DFT results

| formula | symmetry | case | theory | volume [Å³/atom] | measured |
|---|---|---|---|---|---|
| AlNaSiO4 | I-4, tetragonal | - | WC | 13.6 | AlNaSiO4 (P32): volume 13.44 Å³/atom (300 K, diffraction) |
| Sn4CuPd2 | R-3m, rhombohedral | - | HSE12 | 20.7 | - |
| Al2GaP2As | I-4m2, tetragonal | +1.5% strain applied along the [110] axis | PET-MAD-S 1.6 (machine-learned potential) | 21.3 | - |
| Cu8Al | I4/mmm | - | GFN1-xTB (tight binding) | 14.5 | - |
| B2 CuPd | - | - | LAK | 14.3 | volume 13.34 Å³/atom (diffraction) |
| NiIrMo2 | Pmmm, orthorhombic | - | r²SCAN | 13.9 | - |
| Zn2MgSeTe2 | P3m1, trigonal | - | PET-MAD-S 1.6 (machine-learned potential) | 28.1 | - |
| PdCu2V | I4/mmm, tetragonal | - | r²SCAN | 12.7 | - |
| In4Tl2KRbTe4 | C2/m, monoclinic | - | SevenNet-l3i5 (machine-learned potential) | 36.1 | - |
| Hg4ZnBeSe4Te2 | Cm, monoclinic | at 4 GPa | r²SCAN | 25.8 | - |
| In2Pd | I4/mcm, tetragonal | - | MACE-MPA-0 (machine-learned potential) | 21.1 | - |
| MgRbSbI6 | P312, trigonal | - | r²SCAN+D3(BJ)-ATM | 44.6 | - |